Computed values

crystal, symmetry, system, theory, remark, highest-frequency Γ mode without LO–TO splitting [1/cm], measured
1T-TiS2, P-3m1, -, rev-vdW-DF2, without LO-TO splitting, 367, -
ordered ZnS0.5Te0.5, "P3m1, No. 156", -, LDA, without LO-TO splitting, 309, -
ordered Ge0.25Si0.75O2, "Cmmm, No. 65", "(010) biaxial strain, ε = -1.5%", PBE, without LO-TO splitting, 908, -
Hf2LaKSe6, "P4/mmm, No. 123", -, r2SCAN, without LO-TO splitting, 268, -
BaSrNI, R3m, -, PBEsol, without LO-TO splitting, 345, -
ordered Cd0.5Zn0.5S0.5Se0.5, "P3m1, No. 156", -, vdW-DF2, without LO-TO splitting, 265, -
beta-HgS, -, -, MACE-MPA-0+D3(BJ) (machine-learned potential), without LO-TO splitting, 169, "HgS (F-43m): highest zone-centre phonon 177 cm⁻¹ (film, optical spectra)"
NaSbF6, Fm-3m, -, PBEsol, without LO-TO splitting, 628, -
Ti2MnCN2, P3m1, -, MACE-MPA-0 (machine-learned potential), without LO-TO splitting, 570, -
NbZrSiGe, "Pmm2, No. 25", -, PET-MAD-S 1.6 (machine-learned potential), without LO-TO splitting, 358, -
Ti3Mo2N5, "I4/mmm, No. 139", -, MACE-MPA-0 (machine-learned potential), without LO-TO splitting, 503, -
BGaAlSb3, "P3m1, No. 156", -, PET-MAD-S 1.6 (machine-learned potential), without LO-TO splitting, 546, -
Sc3InO6, "Pm, No. 6", -, SevenNet-0 (machine-learned potential), without LO-TO splitting, 656, -
PbTe, "P6_3/mmc, No. 194", "(0001) biaxial strain, ε = -4.5%", PBE, without LO-TO splitting, 109, "unstrained PbTe (rocksalt, Fm-3m): highest zone-centre phonon 31.46 cm⁻¹ (296 K, inelastic neutron scattering)"
CoPtFe2, "Pmmm, No. 47", -, MACE-MPA-0 (machine-learned potential), without LO-TO splitting, 218, -
BaCoSnS4, I-4, -, SevenNet-0 (machine-learned potential), without LO-TO splitting, 333, -
Ca2H3AsO6, "P-62m, No. 189", -, SevenNet-0 (machine-learned potential), without LO-TO splitting, 3759, -
ordered Sn0.5Si0.5O2, "Ima2, No. 46", -, LDA, without LO-TO splitting, 1088, -
rock-salt TiC, Fm-3m, at 9 GPa, PET-OMat-S (machine-learned potential), without LO-TO splitting, 503, -
ordered Sn0.375Si0.125Ge0.5, "P3m1, No. 156", "(11-20) biaxial strain, ε = -1%", PBE, without LO-TO splitting, 351, -
SnZrPb2O6, "P4/mmm, No. 123", -, MACE-MPA-0 (machine-learned potential), without LO-TO splitting, 710, -
AlBiPAs, "Pmm2, No. 25", -, PBE, without LO-TO splitting, 378, -
In3ClBr2, "P-6m2, No. 187", -, LDA, without LO-TO splitting, 154, -
HgRuPBi, "R3m, No. 160", -, SevenNet-0 (machine-learned potential), without LO-TO splitting, 303, -